With DFT-LDA, we obtain for GaInN2 [P3m1] (remark: doubtful: it includes the strain energy of another functional's geometry) a formation enthalpy of -0.38 eV per atom.
Calculations on rock-salt ClCs [Fm-3m] with DFT (PBEsol) yield a D_calc of 3.420 g/cm^3, an average distance from each atom to its closest neighbor of 3.445 Å, a lattice constant a of 6.889 Å and a mean distance d_avg of the 6 nearest atoms from the Cl site of 3.445 Å. In the lab, ClCs (Fm-3m) shows a density of 3.23 g/cm³ (halite type, high-temperature phase) and a = 7.1 Å (β (B1), above 730 K).
Calculations on HfZrO4 [Pmmn] (-3% biaxial strain in the (001) plane, other dimensions held) with DFT (PBEsol) yield a me* of 0.94 m₀.
Calculations on GeSi11 [Pmm2] (+2% uniaxial strain along [010]) with DFT (PBEsol) (remark: doubtful: the gap is so narrow that the bands may be inverted) yield a me* of 0.27 m₀.
Calculations on spinel CdGa2O4 with DFT (PBEsol) yield a total (electronic + ionic) dielectric constant of 11.6.
With vdW-DF-C09, we obtain for PSSe [C2/m] a formation enthalpy of -0.10 eV per atom.
Calculations on NbO8TiV2 [Cmm2] (-1% uniaxial strain along [001]) with PET-OMat-S (machine-learned potential) yield a V/N of 11.0 Å3/atom.
With DFT (PBE), we obtain for GaNi2Y [Pnma] a lattice constant a of 7.164 Å, a lattice constant b of 6.534 Å and a lattice constant c of 5.526 Å.
With DFT (PBE), we obtain for zinc-blende CdS [F-43m] (-0.75% biaxial strain in the (111) plane) a V/N of 25.8 Å3/atom. Experimentally, unstrained CdS (F-43m) has a volume of 24.81 Å³/atom (diffraction).
Calculations on Al6As5Sb [P3m1] (+1% biaxial strain in the (0001) plane) with DFT (PBE) yield a me* of 0.09 m₀.
With DFT (PBE), we obtain for Al2NP [R-3m] a B0 of 143 GPa.
Calculations on CsCl-type AuCs (+2.4% uniaxial strain along [001]) with DFT (PBEsol) yield a computed direct gap Eg,dir of 1.738 eV.